Computed values

With r2SCAN+D3(BJ), we obtain for MoPtS3Se [Pm, #6] a crystal density of 6.786 g/cc, an average distance from each atom to its closest neighbor of 2.366 Å, a unit-cell edge length a of 5.842 Å, a cell parameter along the b axis of 3.295 Å, a c-axis lattice parameter of 6.116 Å and a conventional unit cell angle β of 104.3 °.
Calculations on SrTi3O6 [P4/mmm] with r2SCAN+rVV10 yield a computed electronic band gap of 0.00 eV.
Calculations on TaSn3Se8 [P2/m, #10] ((010) in-plane biaxial strain of -0.5%) with r2SCAN+D3(BJ) yield a computed electronic band gap of 0.00 eV.
Calculations on Li6NBr3 [I4/m, #87] (initial space group Cm) with HSE06@PBE yield a computed electronic band gap of 3.36 eV.
Calculations on In4P3As [Amm2, #38] with LDA yield an effective mass of electrons of 0.03 m_0.
With r2SCAN+D3(BJ)-ATM, we obtain for hexagonal lanthanum oxide (+1% [1-100] uniaxial strain) (remark: doubtful) a hole conductivity effective mass (directional harmonic mean) of 1.549 m_0.
With PET-OMAD-S (machine-learned potential), we obtain for NaTlSb2S4 [C2/m, #12] a volume per atom of 23.9 Å³/atom.
With PET-OMat-S (machine-learned potential), we obtain for half-Heusler titanium cobalt antimonide ((111) in-plane biaxial strain of +1.2%) an E_strain of 3.391 meV/atom and an average in-plane normal stress (+ tensile, − compressive) of 2.652 GPa.
Calculations on Bi2Sb2SeTe5 [Cm, #8] (uniaxial ε_[010] = +4.5%, ε⊥ = 0) with PBE+D3(BJ) yield an E_strain of 14.35 meV/atom and a uniaxial stress (+ tensile, − compressive) of 3.080 GPa.
In the lab, MoSSe (P3m1) shows an optical gap of 1.78 eV (film, 1 layer, 0 K, photoluminescence of the neutral exciton). With GFN1-xTB (tight binding), we obtain for MoSSe [P3m1] (-0.75% biaxial strain in the (0001) plane) (remark: doubtful: it relaxed to a cell whose proportions differ from the given one's by over 8%) a computed electronic band gap of 0.63 eV.
Calculations on Ti2CuAl2 [R3m, #160] with EAM (force field) yield a GH of 28.16 GPa, a Hill-averaged Young's modulus of 76.03 GPa, a C11 of 138.7 GPa, a C12 of 71.89 GPa, a C13 of 52.93 GPa and a C33 of 129.5 GPa.
Experimentally, TiO2 (Pbcn) has a band gap of 3.18 eV (powder, nanostructure, valence-loss EELS and UV-VIS diffuse reflectance). With GFN1-xTB (tight binding), we obtain for columbite titanium dioxide (+1% [010] uniaxial strain) a computed electronic band gap of 2.05 eV.
With PBE, we obtain for SrCaAl2O6 [P4/mmm] (at 3 GPa) a volumetric strain of -1.852 %.
In the lab, Sr2GaTaO6 (I4/m) shows a volume of 12.27 Å³/atom (298 K, diffraction). With MACE-MPA-0 (machine-learned potential), we obtain for Sr2GaTaO6 [Fm-3m] a volume per atom of 12.7 Å³/atom.
With GFN1-xTB (tight binding), we obtain for AuCu5I6 [P3m1, #156] ((11-20) in-plane biaxial strain of -2%) an E_strain of 5.574 meV/atom and an average in-plane normal stress (+ tensile, − compressive) of -1.443 GPa.
With LDA, we obtain for ZrS2 [P-3m1] a computed minimum direct band gap of 1.294 eV.